- MgScNiCu (F-43m): DFT-LDA density of states N(E) averaged over approximately E_F ± 0.2 eV 0.671 states/eV per atom, ⟨v_F⟩ 5.323 10⁵ m/s
- F4 Li1 Rh1 (Cmmm), -1.2% uniaxial strain along [010]: GGA-PBEsol cell volume per atom 11.3 Å³/atom
- hcp cobalt metal (P6_3/mmc), -1% uniaxial strain along [1-100]: EAM (force field) (remark: without LO-TO splitting) highest optical phonon frequency at Γ 360 cm⁻¹
- As1 In2 Sb1 (R-3m): GGA-PBEsol Debye temperature (elastic) 209.1 K
- Co1 Fe1 Rh1 Si1 (F-43m): RPA@PBEsol (remark: doubtful: it includes the strain energy of another functional's geometry) formation energy per atom -0.38 eV atom⁻¹
- cadmium silicon diphosphide chalcopyrite, -1.5% biaxial strain in the (001) plane: PET-OMat-S (machine-learned potential) lattice thermal conductivity (κ_xx + κ_yy + κ_zz)/3 at room temperature 12.74 W/m·K, phonon thermal conductivity κ_ph in the plane normal to c at room temperature 13.05 W/m·K, κ_L along the c axis at room temperature 12.12 W/m·K, average lattice thermal conductivity of the isotopically pure crystal at room temperature 13.13 W/m·K; vs experiment: unstrained CdSiP2 (I-42d): thermal conductivity = 13.6 W/(m K) (295 K); unstrained CdSiP2 (chalcopyrite, I-42d): thermal conductivity = 13.6 W/(m K) (single crystal)
- diniobium pentoxide (Nb2O5) (C2/m), +1.6% uniaxial strain along [100], other dimensions held: GGA-PBEsol lowest Γ-point phonon frequency excluding acoustic modes (imaginary reported as negative) 106.4 cm⁻¹, mean high-frequency relative permittivity 4.265, n_∞ (orientational average) 2.065; vs experiment: unstrained Nb2O5 (B, C2/c): refractive index = 2.64 (at 632.8 nm)
- tetragonal rutile tin(IV) oxide, +1.5% biaxial strain in the (100) plane: WC calculated lowest direct bandgap 0.841 eV; vs experiment: unstrained SnO2 (rutile, P42/mnm): band gap = 3.7 eV (0 K)
- As1 Br3 Mg3 (Pm): r2SCAN meta-GGA (remark: doubtful) harmonic average of the effective mass of holes over crystal directions 0.565 mₑ
- Co1 Mo1 (P4/mmm): TPSS cell volume per atom 12.7 Å³/atom
- Au5 V3 (Amm2): PET-OMat-S (machine-learned potential) K_0 130 GPa
- kesterite Ag2ZnSiS4: r2SCAN meta-GGA static dielectric constant κ 8.6